Simulation summary

Calculations on orthorhombic strontium calcium tin phosphide (SrCaSnP₂) (Cmc2₁) with HSE06 yield a calculated minimum direct energy gap of 1.198 eV.

With r2SCAN+D3(BJ), we obtain for monoclinic C₅FeO₅ (C2/c) (remark: doubtful) an orientationally averaged effective hole mass (harmonic average) of 6.384 mₑ.

With PBEsol, we obtain for YZn2Al (P63/mmc) (on the lattice of YPd2Al) a DOS near E_F (about ±0.2 eV) of 0.221 states/eV per atom, a polycrystalline shear modulus in the Voigt-Reuss-Hill approximation of 47.83 GPa, a Young's modulus (Voigt–Reuss–Hill average) of 120.1 GPa, an elastic stiffness constant C11 of 151.6 GPa, an elastic stiffness constant C12 of 65.16 GPa and an elastic stiffness constant C13 of 52.80 GPa.

Calculations on orthorhombic Al₃Ga₄P₂As₅ (Imm2) (1 GPa) with HSE06 yield a distance from phosphorus to the furthest atom in its first coordination sphere of 2.385 Å and a volumetric strain of -1.228 %.

Calculations on trigonal yttrium lutetium nitride (YLuN₂) (P3̄m1) (4 GPa) with HSE06 yield a calculated minimum direct energy gap of 1.521 eV and a median optical transition energy of 5.182 eV.

With HSE06, we obtain for orthorhombic Ba₂SO (Pnnm) a cell volume per atom of 27.2 Å³/atom.

Calculations on Cr5Co (Cmmm) with MACE-MPA-0 (machine-learned potential) (remark: not the ground state; without LO-TO splitting) yield a highest-frequency Γ mode without LO–TO splitting of 245 cm-1.

Calculations on ZnSn2O3 (P4mm) with LDA yield an orientationally averaged effective hole mass (harmonic average) of 0.843 mₑ.

Calculations on triclinic C₄H₆N₄O₃Se₂ (P1̄) (under biaxial strain of -1.6% in the (100) plane) with HISS yield a calculated bandgap of 4.65 eV.

Calculations on trigonal NbHf₃C₂Si₂ (P3̄m1) (P3̄m1 ordering, 17% unlike pairs) with WC yield a DOS near E_F (about ±0.4 eV) of 0.407 states/eV per atom.

Calculations on tetragonal gold cadmium indium selenide (AuCd₂InSe₄) (I4̄2m) with r2SCAN yield a cell volume per atom of 28.2 Å³/atom.

With HSE06, we obtain for monoclinic CdAg₂SiS₂Se₂ (C2) (ε_biax = +1.6% in the (001) plane, all other strains zero) a strong-absorption onset (α = 10 μm⁻¹) of 3.327 eV, a R at 589 nm of 19.14 %, a real part of the complex refractive index at 589 nm of 2.546, an optical constant k at λ = 589 nm of 0.143, a real part of the complex refractive index at 193 nm of 2.089 and an optical constant k at λ = 193 nm of 1.388.

Calculations on D019 WCo3 (P63/mmc) (-2.4% biaxial strain in the (0001) plane) with r2SCAN yield a DOS near E_F (about ±0.2 eV) of 0.566 states/eV per atom, a spin polarisation near the Fermi level of 11.50 % and a largest local magnetic moment (spin contribution) of 0.755 μB.

With PBEsol, we obtain for tetragonal Ge₂Sn₂STe₃ (P4/mmm) a polycrystalline shear modulus in the Voigt-Reuss-Hill approximation of 29.16 GPa, a Young's modulus (Voigt–Reuss–Hill average) of 74.14 GPa, an elastic stiffness constant C11 of 95.38 GPa, an elastic stiffness constant C12 of 60.82 GPa, an elastic stiffness constant C13 of 6.92 GPa and an elastic stiffness constant C33 of 146.6 GPa.

With OFR2, we obtain for B19 AuTi martensite (2.5 GPa) a DOS near E_F (about ±0.2 eV) of 0.688 states/eV per atom, a Fermi velocity averaged over the Fermi surface of 3.612 10⁵ m/s, a spin polarisation near the Fermi level of 36.30 % and a largest local magnetic moment (spin contribution) of 0.755 μB. In experiments on AuTi (orthorhombic Pmma) at ambient pressure, the ordered moment is 0.15 μB (for Ti, neutron diffraction).

With r2SCAN, we obtain for rutile GeO₂ (P4₂/mnm) a calculated minimum direct energy gap of 2.513 eV. When GeO2 (P42/mnm) is measured, the band gap is 4.6 eV (rutile, single crystal, spectroscopic ellipsometry).

Calculations on AgC2N3 (Pnma) (+1.2% biaxial strain in the (100) plane) with r2SCAN yield a distance from nitrogen to the furthest atom in its first coordination sphere of 1.287 Å and a (100) out-of-plane strain of -0.547 %.

With r2SCAN, we obtain for tetragonal yttrium cobalt arsenide (YCo₂As₂) (I4/mmm) (remark: without LO-TO splitting) a highest-frequency Γ mode without LO–TO splitting of 292 cm-1.

With PBEsol, we obtain for trigonal Pd₂Co₆SiGe₃ (P3m1) (in the Co₆Ni₂SiGe₃ lattice) a DOS near E_F (about ±0.4 eV) of 0.867 states/eV per atom.

With r2SCAN-L, we obtain for Co2Pd3Ni (C2/m) a DOS near E_F (about ±0.2 eV) of 1.024 states/eV per atom, a spin polarisation near the Fermi level of -73.87 % and a largest local magnetic moment (spin contribution) of 1.965 μB.

Calculations on Mg2Zn3O5 (Imm2) (-4.5% biaxial strain in the (001) plane) with HSE06@PBE yield a calculated bandgap of 3.37 eV. In experiments on Zn0.6Mg0.4O (alloy, wurtzite, P63mc), the optical gap is 4.35 eV (film, 298 K, direct-gap plot, excitonic edge, barrier layer, optical transmittance).

With PBEsol, we obtain for monoclinic Hg₄SSeTe₂ (C2) an energy relative to the ordered I4̄2m structure of -10.17 meV/atom.

Calculations on orthorhombic Mg₃TeSe₂ (Immm) with PBEsol (remark: without LO-TO splitting) yield a highest-frequency Γ mode without LO–TO splitting of 258 cm-1.

Calculations on orthorhombic PbGe₂SSe₂ (Imm2) (4 GPa) with r2SCAN yield a distance from sulfur to the furthest atom in its first coordination sphere of 2.829 Å and a volumetric strain of -8.571 %.